AlIn2N7Sc4 in R3m | r2SCAN meta-GGA | V/N 11.3 Å^3/atom
GeTaW in P4/nmm | DFT-LDA | V/N 15.9 Å^3/atom
Ge2La2NbTi in P-4m2, +1% biaxial strain parallel to (001) | DFT (PBEsol) | V/N 22.6 Å^3/atom
Ti2PtPd in Cmmm | MACE-MPA-0 (machine-learned potential) | V/N 15.6 Å^3/atom
CsH2K4RbTe2 in I4/mmm, -4.5% uniaxial deformation along [110] | DFT-LDA | V/N 29.6 Å^3/atom
K2MgH4 in I4/mmm | HSE06 hybrid DFT | V/N 15.6 Å^3/atom; vs lab value: volume = 15.82 Å³/atom (diffraction)
CaO4Sn3 in P-62c | MACE-MPA-0 (machine-learned potential) | V/N 18.2 Å^3/atom
Pb3SSe3Sn in Cm | DFT (PBEsol) | V/N 27.2 Å^3/atom
O4SiSn in I-4, at 7.5 GPa | r2SCAN meta-GGA | V/N 12.7 Å^3/atom
InSb in I4/m | r2SCAN meta-GGA | V/N 28.1 Å^3/atom; vs lab value: InSb (F-43m): volume = 33.85 Å³/atom (diffraction)
AlCuHfNi in F-43m | TPSS | V/N 14.1 Å^3/atom
zincblende GeSn | PET-MAD-S 1.6 (machine-learned potential) | V/N 29.1 Å^3/atom
alpha-IrV, -0.5% uniaxial deformation along [100] | DFT (PBEsol) | V/N 13.3 Å^3/atom; vs lab value: unstrained IrV (Cmmm): volume = 13.67 Å³/atom (diffraction)
SSe5Sn7Te in R3m | DFT (PBEsol) | V/N 26.5 Å^3/atom
CuTi2Zr3 in P4/mmm | DFT (PBEsol) | V/N 18.6 Å^3/atom
Ge3HfO8 in Cmmm | r2SCAN meta-GGA | V/N 10.1 Å^3/atom
FrH2Pt in Cmcm | HSEsol | V/N 22.8 Å^3/atom
Al5Cu2Rh3 in P4/mmm | DFT (PBEsol) | V/N 13.0 Å^3/atom
half-Heusler NiSbTi | MS1 | V/N 17.1 Å^3/atom; vs lab value: volume = 16.92 Å³/atom (diffraction)
B2Mn2Si in Cmmm, -0.8% biaxial strain parallel to (001) | DFT (PBEsol) | V/N 8.2 Å^3/atom
GeSi5 in P3m1, -0.75% biaxial strain in the (0001) plane | GFN1-xTB (tight binding) | V/N 22.1 Å^3/atom
GeO2 in Cmc21 | BEEF-vdW | V/N 11.9 Å^3/atom; vs lab value: GeO2 (P42/mnm): volume = 9.26 Å³/atom (diffraction)
Al2O3 in R3m | rigid-ion Morse (force field) | V/N 8.8 Å^3/atom; vs lab value: Al2O3 (R-3c): volume = 8.49 Å³/atom (diffraction)
Nb3VAu2 in P1 | DFT (PBEsol) | V/N 16.7 Å^3/atom
hexagonal-diamond Ge, +2.4% biaxial strain parallel to (0001) | PET-OMat-S (machine-learned potential) | V/N 25.0 Å^3/atom; vs lab value: unstrained Ge (Fd-3m): volume = 22.64 Å³/atom (298 K, diffraction)
CsCl-type CoSi in Pm-3m, -1.5% biaxial strain in the (001) plane | r2SCAN meta-GGA | V/N 10.4 Å^3/atom
Mo5Sc in P4/mmm | DFT (PBEsol) | V/N 16.0 Å^3/atom
Ru2PdPtO8 in Immm | SevenNet-0 (machine-learned potential) | V/N 11.1 Å^3/atom
CuRh5 in P4/mmm | vdW-DF2 | V/N 15.1 Å^3/atom
As2CaLaPd2 in P-3m1, +1.2% uniaxial deformation along [11-20] | HSE12s+SOC | V/N 21.9 Å^3/atom
O6TiV3 in R3 | HISS | V/N 10.2 Å^3/atom
C6Si5Ti in R3 | PET-OMAD-S (machine-learned potential) | V/N 10.8 Å^3/atom